Calculations on Sr3TiFe2O9 (space group P4/mmm, tetragonal) (+1.6% uniaxial strain along [110]) with DFT (PBEsol) yield a density of states within about 0.4 eV of the Fermi energy of 0.206 states/eV per atom, a spin polarisation of the electronic states near the Fermi level of -33.86 %, a maximum local spin moment of 2.674 μ_B, an E(ε) − E(0) of 2.242 meV per atom and a uniaxial stress (+ tensile, − compressive) of 4.188 GPa.
Calculations on CoCuO4 (space group I4_1md, tetragonal) (at 8 GPa) with DFT-LDA yield a density of states within about 0.4 eV of the Fermi energy of 0.762 states/eV per atom, a spin polarisation of the electronic states near the Fermi level of -7.62 % and a maximum local spin moment of 0.826 μ_B.
Calculations on PtCoNi (space group P3m1, trigonal) with HSE06 hybrid DFT yield a total magnetic moment per atom of 1.03 μB/atom.
With DFT-LDA, we obtain for Ga3PNSb (space group P3m1, trigonal) (remark: doubtful) a density of states within about 0.2 eV of the Fermi energy of 0.151 states/eV per atom.
As measured, CdS (hexagonal, P63mc) has a bulk modulus of 59 GPa (polycrystal, 293 K). With CHGNet 0.3.0 (machine-learned potential), we obtain for zinc-blende CdS (space group F-43m) a bulk modulus B0 of 41 GPa.
With r2SCAN meta-GGA, we obtain for TaNb3Co4P4 (space group Pm, monoclinic) (at 6 GPa) a calculated energy gap of 0.00 eV.
Calculations on Li2MgSiS2Te2 (space group C2, monoclinic) with WC yield a cell volume per atom of 24.5 Å³/atom.
With rev-vdW-DF2, we obtain for CH4N2Se (space group P4/nmm, tetragonal) (at 2 GPa) a cell volume per atom of 11.0 Å³/atom.
With AM05, we obtain for CrNi6Ge (space group P4/mmm, tetragonal) a calculated energy gap of 0.00 eV.
Calculations on LaPtAlO6 (space group P312, trigonal) with rev-vdW-DF2 yield a density of states within about 0.2 eV of the Fermi energy of 0.897 states/eV per atom.
With DFT (PBEsol), we obtain for W2RuAl3 (space group R-3m) a calculated energy gap of 0.00 eV.
Measurements on CrB2 (P6/mmm) find a volume of 7.82 Å³/atom (diffraction). Calculations on AlB2-type CrB2 (space group P6/mmm, hexagonal) with r2SCAN meta-GGA (remark: doubtful) yield a cell volume per atom of 7.9 Å³/atom.
With DFT (PBEsol), we obtain for Cd5SSeTe3 (space group Cm, monoclinic) (+3% biaxial strain in the (001) plane) a cell volume per atom of 31.4 Å³/atom.
Calculations on CoAg3 (space group Pm-3m) with DFT (PBEsol) yield a heat of formation of 0.39 eV atom⁻¹.
With WC, we obtain for hcp Pd (space group P6_3/mmc, hexagonal) a density of states within about 0.2 eV of the Fermi energy of 2.380 states/eV per atom, a mean Fermi velocity ⟨vF⟩ of 2.497 10⁵ m/s and an energy relative to bcc of -16.10 meV per atom.
As measured, Mg2P2O7 (monoclinic, P21/c) has a density of 3.06 g/cm³. Calculations on β-Mg2P2O7 (space group C2/m) with DFT (PBEsol) yield a calculated density of 3.147 g/cm^3, a mean nearest-neighbour distance of 1.629 angstrom, an a-axis length of 6.447 angstrom, a unit-cell parameter b of 8.302 angstrom, a cell parameter along the c axis of 4.511 angstrom and a β (conventional cell) of 103.4 degrees.